Computed values

ordered Ba$_{0.5}$Sr$_{0.5}$HfO$_3$ (space group P4/mmm)
functional: DFT-r2SCAN
calculated lowest direct bandgap: 4.521 eV

ordered Sn$_{0.5}$Ge$_{0.5}$Bi$_2$Se$_4$ (space group C2/m)
functional: GLLB-SC
calculated lowest direct bandgap: 0.705 eV

InGaP2 (space group P-4m2), on the lattice of InGaAs2
functional: DFT-PBEsol
calculated lowest direct bandgap: 0.228 eV
observed: unstrained Ga0.5In0.5P (alloy, F-43m): band gap 1.9 eV (298 K, direct, random alloy (disordered Ga/In))

ordered BaIn$_{0.5}$Ga$_{0.5}$O$_2$F (space group I4/mmm)
functional: DFT (LDA)
calculated lowest direct bandgap: 1.405 eV

ordered Ba$_{0.5}$Ca$_{0.5}$Sb$_2$O$_6$ (space group P-31m)
functional: PBE0@PBE
calculated lowest direct bandgap: 5.585 eV

PBr$_3$ (space group P6$_3$)
functional: HSE06@PBE
calculated lowest direct bandgap: 4.063 eV

TlBr (thallium bromide) (space group Fm-3m), keeping the TlI lattice
functional: DFT-HSE06
calculated lowest direct bandgap: 3.314 eV
observed: unstrained TlBr (Pm-3m): smallest direct gap 3.05 eV (optical)

wurtzite CuI, [0001] axis strained uniaxially by +0.8%
functional: DFT (LDA)
calculated lowest direct bandgap: 1.656 eV
observed: unstrained CuI (F-43m): band gap 2.95 eV (298 K)

ordered MoSe$_{0.25}$S$_{1.75}$ (space group Cm), biaxial ε$_∥$ = +2.25%, (001) plane
functional: DFT-r2SCAN
calculated lowest direct bandgap: 1.524 eV

ordered W$_{0.5}$Mo$_{0.5}$Se$_{0.25}$S$_{0.25}$Te$_{1.5}$ (space group Pm)
functional: DFT-HSE06
calculated lowest direct bandgap: 1.233 eV

La$_2$YLuO$_6$ (lanthanum yttrium lutetium oxide) (space group Pm), biaxial ε$_∥$ = +0.8%, (100) plane
functional: DFT-PBE
calculated lowest direct bandgap: 4.082 eV

CdSnO3 (space group R32), -1.5% biaxial strain in the (0001) plane
functional: PBE+D3(BJ)
calculated lowest direct bandgap: 0.411 eV
observed: unstrained CdSnO3 (Pnma): band gap 3.0 eV (powder)

Rb$_3$NbO$_8$ (rubidium niobium oxide) (space group I-42m), keeping the K$_3$NbO$_8$ lattice
functional: PBE0@PBE
calculated lowest direct bandgap: 6.168 eV

w-BN
functional: GW (G0W0@PBE)
calculated lowest direct bandgap: 10.36 eV
observed: BN (hexagonal layered, P63/mmc): smallest direct gap 6.36 eV (film, 300 K, photocurrent excitation spectroscopy)

PbBi$_2$TiO$_6$ (lead bismuth titanium oxide) (space group R3), +2% (0001) biaxial strain, out-of-plane dimension fixed
functional: DFT-r2SCAN
calculated lowest direct bandgap: 2.737 eV

TiWO$_5$ (titanium tungsten oxide) (space group Cc)
functional: DFT-HSE06
calculated lowest direct bandgap: 3.281 eV

ordered GeS$_{1.75}$Se$_{0.25}$ (space group R3m), keeping the Sn$_4$S$_7$Se lattice
functional: HSEsol
remark: doubtful: the step to a band edge, which was taken from another method's bands, may not hold here
calculated lowest direct bandgap: 0.665 eV

greenockite (CdS)
functional: revPBE
calculated lowest direct bandgap: 1.262 eV
observed: band gap 2.45 eV (wurtzite)

Y$_2$Sc$_2$InN$_5$ (yttrium scandium indium nitride) (space group C2/m)
functional: DFT (LDA)
calculated lowest direct bandgap: 1.169 eV

PbZnSnSe$_4$ (lead zinc tin selenide) (space group I-4), [001] axis strained uniaxially by -2%
functional: DFT-PBEsol
calculated lowest direct bandgap: 1.120 eV

ordered RuSi$_{0.25}$Ge$_{0.75}$ (space group R3)
functional: DFT-HSE06
calculated lowest direct bandgap: 0.821 eV

LuOI (space group P4/nmm), biaxial ε$_∥$ = -2%, (001) plane
functional: HSE06@PBE
calculated lowest direct bandgap: 4.605 eV

rhombohedral SbI3 (space group R-3)
functional: PBE+D3(BJ)
calculated lowest direct bandgap: 2.010 eV
observed: band gap 2.3 eV

ordered Hf$_{0.5}$Zr$_{0.5}$O$_2$ (space group P-4m2), at 4 GPa
functional: rev-vdW-DF2
calculated lowest direct bandgap: 4.372 eV